First-principles data

compound, space group, case, expt., functional, remark, result
YNi₂Si₂, I4/mmm, -, volume = 14.97 Å³/atom (diffraction), DFT-PBEsol, -, average volume per atom 14.6 Å³ per atom
ScAlN₂, R3̄m, -0.8% (0001) biaxial strain, -, DFT-PBEsol, without LO-TO splitting, highest phonon wavenumber at q = 0 (without LO–TO splitting) 691 1/cm
ZrAg₂Zn, Fm3̄m, -, -, DFT (LDA), -, DOS within ~0.2 eV of E_F 0.345 states/eV per atom; average band velocity magnitude at E_F 5.933 10⁵ m/s; Hill shear modulus 27.00 GPa; polycrystalline Young's modulus (Hill) 76.05 GPa; c11 149.1 GPa; c12 133.2 GPa
LiPd₂Pb, Fm3̄m, -, volume = 16.26 Å³/atom (diffraction), DFT-PBEsol, -, average volume per atom 16.2 Å³ per atom
zinc-blende CdTe, -, under uniaxial strain of -3% in the [001] direction, "unstrained CdTe (F-43m): Debye temperature = 162 K; unstrained CdTe (zincblende, F-43m): Poisson's ratio = 0.41, longitudinal speed of sound = 3.35 km/s, transverse speed of sound = 1.7 km/s (300 K)", DFT-PBEsol, -, Hill-averaged Poisson ratio 0.353; isotropic aggregate V_P 3.240 km s⁻¹; aggregate shear-wave velocity V_S 1.542 km s⁻¹; Debye temperature derived from elastic moduli 159.2 K
hexagonal close-packed Zr, -, "+2.4% strain along the [112̄0] axis, no transverse cell relaxation", unstrained Zr (P63/mmc): electron–phonon coupling constant = 0.41 (empirical value), DFT-PBEsol, "doubtful: the k-mesh, or the interpolation on it, may be too coarse", electron-phonon coupling strength λ 0.723
NbRu₂Al, P4/mmm, -, -, DFT (LDA), -, formation energy -0.57 eV atom⁻¹
rutile GeO2, P42/mnm, -0.5% biaxial strain in the (001) plane, unstrained GeO2 (P42/mnm): volume = 9.22 Å³/atom (diffraction), PET-OMAD-S (machine-learned potential), -, average volume per atom 9.4 Å³ per atom